DFT results

Ba2LaTaO6 (space group R-3), point defect Cr_Ta, 1/4 substitution by HSE06 (remark: doubtful) => calculated widest gap in the density of states around E_F 1.991 eV
TiWNi2Si2 (space group P2_1/m), point defect Al_Ni (site 2 of 2), 1/8 substitution by v2-sregTM => density of electronic states g(E) within roughly 0.4 eV on either side of the Fermi level 0.563 states/eV per atom
CaCuIn2 (space group Cmcm) by PBEsol => E_form -0.36 eV atom⁻¹
InAlPAs (010) surface (space group Cm), t_film = 6.1 Å by sX-LDA => electron affinity (EA) 4.88 eV
SrCaAg4Ge2S8 (space group P222) by EV93 => electron effective mass 0.29 m_e
ordered In0.5Al0.5I2 (space group P2_1/m), neutral point defect In_i, vs. pure elements, 24 atoms/cell by HSE06 (remark: doubtful: it includes the strain energy of another functional's geometry) => defect formation energy 1.81 eV
α-V2O5 (100) surface, t_film = 7.1 Å by HISS => calculated band gap 4.18 eV; vs experiment: bulk V2O5 (orthorhombic layered (Pmmn)): optical gap 2.3 eV (single crystal, 300 K, transmission EELS)
GdTe2 (100) surface (space group P4/nmm), t_film = 11.0 Å by r²SCAN (remark: doubtful) => density of electronic states g(E) within roughly 0.2 eV on either side of the Fermi level 0.330 states/eV per atom, spin polarization around the Fermi energy 9.23 %
Nb5Te4 (space group I4/m), (101) surface, 13.7 Å film by r²SCAN => work function 3.98 eV
B20 RuGe (space group P2_13), point defect Co_Ru, 1/16 substitution by MACE-MPA-0 (machine-learned potential) => energy of substitution 0.24 eV
AlBN2 (space group R3m), (11-20) surface, 8.5 Å film by HSE06 => ⟨d_NN⟩ 1.589 Å, geometric slab thickness excluding atomic radii 7.390 Å, closest atom–atom distance 1.453 Å
La2MnNiO6 (010) surface (space group P2_1/c), t_film = 5.4 Å by r2SCAN+rVV10 => net magnetization 0.50 μB per atom